intermetallic MnNi5Fe2 (space group I4/mmm), -2% biaxial strain in the (001) plane by MEAM (force field) -> volume 11.1 Å³ per atom
intermetallic Fe5Ir (space group Cmmm), at 7.5 GPa by DFT (r2SCAN) -> volume 11.9 Å³ per atom
intermetallic Sr2AgBi (space group Pm-3m) by PET-OMat-S (machine-learned potential) -> volume 33.2 Å³ per atom
CaSn2S3 (space group P-3m1), at 1.5 GPa by PBEsol+D3(BJ) -> volume 22.3 Å³ per atom
intermetallic Zr8Zn2GaPd (space group P422) by DFT (r2SCAN) -> volume 20.1 Å³ per atom
STe5Zn6 (space group P3m1), -1.5% biaxial strain in the (10-10) plane by DFT (r2SCAN) -> volume 26.6 Å³ per atom
neptunium boride (NpB6) (space group P4/mmm) by DFT-PBEsol -> volume 9.5 Å³ per atom
intermetallic FeCo3 (space group P4/mmm) by MACE-MPA-0 (machine-learned potential) -> volume 11.4 Å³ per atom
AsP3Pd2Sr (space group Imm2) by HSE12s -> volume 20.1 Å³ per atom
palladium germanide (Pd2Ge) (space group P4/nmm), +2.4% biaxial strain in the (001) plane by DFT (r2SCAN) -> volume 15.9 Å³ per atom
Al4SSe4Te (space group Pmm2), +1.5% biaxial strain in the (100) plane by DFT-PBEsol -> volume 28.1 Å³ per atom
ordered In0.5Ga0.5P (space group P3m1) by DFT (LDA) -> volume 22.3 Å³ per atom
intermetallic TiRh6Al5 (space group Cmmm) by PET-OMat-S (machine-learned potential) -> volume 13.8 Å³ per atom
MgZn4S2Se3 (space group R3m) by PET-OMat-S (machine-learned potential) -> volume 22.8 Å³ per atom
intermetallic Hf3Sc3Ru4Ir2 (space group P4/mmm) by HSEsol -> volume 16.2 Å³ per atom
tin selenide (SnSe2) (space group Pbca) by DFT (LDA) -> volume 27.1 Å³ per atom; vs lab value: SnSe2 (P-3m1): volume 25.64 Å³/atom (diffraction)